## AlGaO3 in R3c, (11-20) surface, 4.9 Å film
WC results
electron affinity χ: 4.8 eV

## argutite (GeO2), (100) facet, film 6.6 angstroms in thickness
PBE+D3 results
electron affinity χ: 6.1 eV

## TiSSe in P63mc, sheet, 2 layers
PBE+D3(BJ) results
remark: doubtful
electron affinity χ: 5.7 eV

## Se1 Te5 W3, sheet
DFT (r2SCAN) results
remark: doubtful
electron affinity χ: 3.6 eV

## Hf1 S1 Se1 in P2/m, monoclinic, sheet, 2 ML
DFT-PBEsol results
electron affinity χ: 5.3 eV

## orthorhombic Sb2Se3 in Pnma, sheet, 1 layer
TPSS results
electron affinity χ: 4.4 eV
expt.: Sb2Se3 (Pnma): electron affinity = 4.15 eV

## wurtzite ZnO in P63mc, (10-10) surface, 8.4 Å film
DFT-PBEsol results
electron affinity χ: 4.9 eV
expt.: electron affinity = 4.6 eV (single crystal, (10-10) face, sputtered and annealed, extrapolated to time zero after annealing, ARUPS)

## O1 Se1 Zr1(100) in P4/nmm, tetragonal, film 3.6 angstroms in thickness
DFT-PBE results
electron affinity χ: 4.3 eV

## AgInTe2 chalcopyrite(110), film 9.0 angstroms in thickness
HSE06@PBE results
electron affinity χ: 3.7 eV

## rocksalt BaO(001) in Fm-3m, cubic, film 5.5 angstroms in thickness
DFT-PBEsol results
electron affinity χ: 1.0 eV
expt.: BaO (Fm-3m): electron affinity = 0.6 eV (approximate, oxide cathode, photoemission and absorption thresholds)

## Cs1 K1 Se1(110) in F-43m, cubic, film 14.2 angstroms in thickness
HSEsol results
electron affinity χ: 1.5 eV

## Ca1 I2(001) in Pnnm, orthorhombic, film 13.7 angstroms in thickness
DFT (LDA) results
electron affinity χ: 2.8 eV

## H1 Si3, sheet
HSE06@PBE results
electron affinity χ: 3.5 eV

## Hg1 Se2 Zn1(11-20) in R3m, rhombohedral, film 10.4 angstroms in thickness
DFT-PBEsol results
electron affinity χ: 4.6 eV

## Ge3 H1, sheet
PBE+D3(BJ) results
electron affinity χ: 3.9 eV

## Cl4 I2 Li3 Na3(110) in P2/m, monoclinic, film 3.5 angstroms in thickness
HSE06@PBE results
electron affinity χ: 2.3 eV

## zincblende GaP(110), film 5.8 angstroms in thickness
PBE+D4 results
electron affinity χ: 4.9 eV
expt.: electron affinity = 3.74 eV ((110) face, photoemission ionisation energy less the band gap)

## 2H-WSSe in P63mc, sheet, 1 layer
PBE+D3(BJ) results
remark: doubtful
electron affinity χ: 3.2 eV

## Hf4 Se10 Zr1 in C2/m, monoclinic, sheet, layer number N = 1
r2SCAN+D3(BJ) results
electron affinity χ: 5.0 eV

## In2GaAlP4 in Cm, (010) surface, 10.0 Å film
HSE06@PBE results
electron affinity χ: 3.7 eV

## Br3 Cl3 Cr2, sheet
DFT-PBE results
remark: doubtful
electron affinity χ: 4.7 eV

## Al4 Ga2 S3 Se3, sheet
DFT-PBE results
electron affinity χ: 3.9 eV

## Ba1 O4 W1(110) in I41/amd, tetragonal, film 11.3 angstroms in thickness
DFT-PBEsol results
electron affinity χ: 2.9 eV

## R8 Si in R-3, (11-20) surface, 7.0 Å film, hydrogen-capped
DFT-PBEsol results
electron affinity χ: 3.6 eV